First-principles data

Crystal, Symmetry, Case, measured, Method, Computed energy gap [eV]
monoclinic Hf₆Al₂PN, "C2/m, monoclinic", on the lattice of Ti6Al2PN, -, HSEsol, 0.00
tetragonal Rb₂Sc₂P₂S, "I4/mmm, tetragonal", -, -, HSE06, 0.00
tetragonal La₂Ru₂GaSi, "P4mm, tetragonal", -, -, PBEsol+DMFT, 0.00
ScBiTe3, P-1, -, -, B3PW91, 1.90
wurtzite-derived Mg₂PN₃, -, "+2.4% uniaxial strain along [010], other dimensions held", "unstrained Mg2PN3 (Cmc21): optical gap = 5.0 eV (at an unstated temperature, by diffuse reflectance spectroscopy)", RS-DDH, 5.47
rhombohedral Ni₄In₃Sn₃Sb₂, "R3m, rhombohedral", -, -, HSE06, 0.00
tetragonal carbon dioxide, "P4₂/mnm, tetragonal", at 1 GPa, -, mTASK, 9.49
orthorhombic Ag₂In₄BiSbSe₄, "C222, orthorhombic", on the lattice of Ag2In4BiSbTe4, -, HSE06, 0.00
tetragonal MnRu₂Al₃, "P4/mmm, tetragonal", on the lattice of MnFe2Al3, -, HSE06, 0.00
tetragonal Ni₅Al₄Ge, "P4/mmm, tetragonal", -, -, MS-B86bl, 0.00
trigonal Hf₂SnS₂Se₄, "P3m1, trigonal", at 2 GPa, -, r2SCANh, 1.09
tetragonal HfZr₂In, "P4/mmm, tetragonal", -, -, SCAN, 0.00
trigonal Mn₂Ga₂S₅, "P-3m1, trigonal", no spin, "Mn2Ga2S5 (P-3m1): band gap = 1.58 eV (powder, diffuse reflectance)", HSE06, 0.00
C10H16N2O2, P-1, at 1 GPa, -, HSE06+D3, 4.18
tetragonal Au₁₅AgSn₄, "P4/mmm, tetragonal", -, -, HSE06, 0.00
TaNiGa, P-62m, on the lattice of ZrNiGa, -, MN15-L, 0.00
tetragonal Sc₅Sb₄S, "I4/m, tetragonal", -, -, HSE06, 0.00
monoclinic Cu₄Cd₂SnSiS₂Se₆, "Cm, monoclinic", +2% uniaxial strain along [001], -, r2SCAN0, 2.07
monoclinic W₃CrO₁₂, "Cm, monoclinic", at 15 GPa, -, HSE06, 2.19
tetragonal Ni₄SnSb, "P4mm, tetragonal", +4.5% shear strain between [001] and [110], -, HSE06, 0.00
tetragonal PuOs₂Ge₂, "I4/mmm, tetragonal", -, -, PBEsol, 0.00
hexagonal niobium(IV) selenide, "P6₃/mmc, hexagonal", -3% uniaxial strain along [1-100], "unstrained NbSe2 (trigonal prismatic polymorph): band gap = 0 eV (a metal, no gap)", r2SCAN+D3(BJ), 0.00
rhombohedral Ta₂W₃Ti₂, "R-3m, rhombohedral", -, -, AM05, 0.00
rhombohedral SrCaS₂O₈, "R-3, rhombohedral", -0.8% uniaxial strain along [0001], -, WC, 6.20
C14H10N4O4, P-1, at 0.5 GPa, -, DD-r2SCANH, 6.33
orthorhombic Y₄CoCuS₂, "Amm2, orthorhombic", +1.5% biaxial strain in the (001) plane, -, LDA, 0.00
hexagonal SrHOF, "P6₃mc, hexagonal", +3% shear strain between [1-100] and [11-20], -, r2SCAN, 5.32
CsAcTe2, P63/mmc, -, -, HSEsol, 2.48
rhombohedral Nb₃Mo₂Cu₂, "R3m, rhombohedral", at 4.5 GPa, -, mBEEF, 0.00
Ir3CuAl6, P3m1, on the lattice of Ni3CuAl6, -, rMS-RPBEl, 0.00
rhombohedral NaNCO, "R3m, rhombohedral", -1.2% biaxial strain in the (0001) plane, -, GW (G0W0 from PBE), 7.65
monoclinic C₇H₄NiO₂S₇, "C2/c, monoclinic", at 1 GPa, -, TASK, 0.70